[LDA] Co1 Os3 V4 in Im3̄m: ΔHf = -0.2 eV per atom
[r²SCAN] Cu3 Rh3 S8 in R3̄m: ΔHf = -0.5 eV per atom
[PET-OMat-S (machine-learned potential)] MoReS4 in Pc (remark: doubtful: it includes the strain energy of another functional's geometry): ΔHf = -0.6 eV per atom
[PET-MAD-S 1.6 (machine-learned potential)] ordered Cs₀.₅Rb₀.₅BrF₆ in R3̄m: ΔHf = -1.6 eV per atom
[GGA-PBEsol] ordered Ba₂CN₂BrI₀.₅Cl₀.₅ in P1 (remark: doubtful: it relaxed to a cell whose proportions differ from the given one's by over 8%): ΔHf = -1.5 eV per atom
[PET-MAD-S 1.6 (machine-learned potential)] Rb2CuAgZn2S4 in C2/m: ΔHf = -0.9 eV per atom
[SevenNet-0 (machine-learned potential)] SrCo2Ga2 in I4/mmm: ΔHf = -0.2 eV per atom
[r²SCAN+D3(BJ)] ordered In₀.₅Al₀.₅S₀.₂₅Se₀.₇₅ in Pm: ΔHf = -0.8 eV per atom
[PET-OMat-S (machine-learned potential)] ordered V₃Te₀.₅Se₁.₅ in Amm2 (remark: doubtful: it includes the strain energy of another functional's geometry): ΔHf = -0.4 eV per atom
[optB88-vdW] Rb4K2AsBi in P3m1 (remark: doubtful: it includes the strain energy of another functional's geometry): ΔHf = -0.4 eV per atom
[GGA-PBEsol] F1 Mn1 Ra1 Sb1 in P4/nmm (remark: not the ground state): ΔHf = -1.5 eV per atom
[GGA-PBEsol] Cr1 Mo4 in I4/m: ΔHf = 0.1 eV per atom
[GGA-PBEsol] Ag1 Co1 Ru2 in P3m1: ΔHf = 0.3 eV per atom
[OFR2] Ni12 Sb3 Ti1 in P4/mmm (remark: doubtful: it includes the strain energy of another functional's geometry): ΔHf = -0.2 eV per atom
[LDA] Heusler TiCu₂Al (remark: doubtful: it includes the strain energy of another functional's geometry): ΔHf = -0.3 eV per atom
[r²SCAN+SOC] ordered Ta₀.₅Nb₀.₅Pd₅Ag₂ in Cmmm (remark: doubtful: it includes the strain energy of another functional's geometry): ΔHf = -0.3 eV per atom
[SevenNet-0 (machine-learned potential)] Al5PSb4 in I-4: ΔHf = -0.2 eV per atom
[GGA-PBEsol] Ge3 Si3 Sn1 in R3m: ΔHf = 0.1 eV per atom
[r²SCAN+D3(BJ)] Al2 Se3 in Cmc2₁: ΔHf = -1.0 eV per atom; vs measured: Al2 Se3 (Cc): formation enthalpy = -569 kJ/mol (298 K, thermochemical tables)
[PET-OMat-S (machine-learned potential)] P2 Rh5 Sr1 in Immm: ΔHf = -0.7 eV per atom
[rMS-RPBEl] Au1 Co1 Hf2 in P2₁/m (remark: doubtful: it includes the strain energy of another functional's geometry): ΔHf = -0.5 eV per atom
[PET-OMat-S (machine-learned potential)] Ag2 Ge1 S2 Te1 in Cmc2₁: ΔHf = -0.2 eV per atom
[rSCAN] Cs2 S2 Se1 in Cmc2₁ (remark: doubtful: it includes the strain energy of another functional's geometry): ΔHf = -1.0 eV per atom
[HSE06] ordered Sn₀.₂Ge₀.₄Si₀.₄ in C2/m: ΔHf = 0.1 eV per atom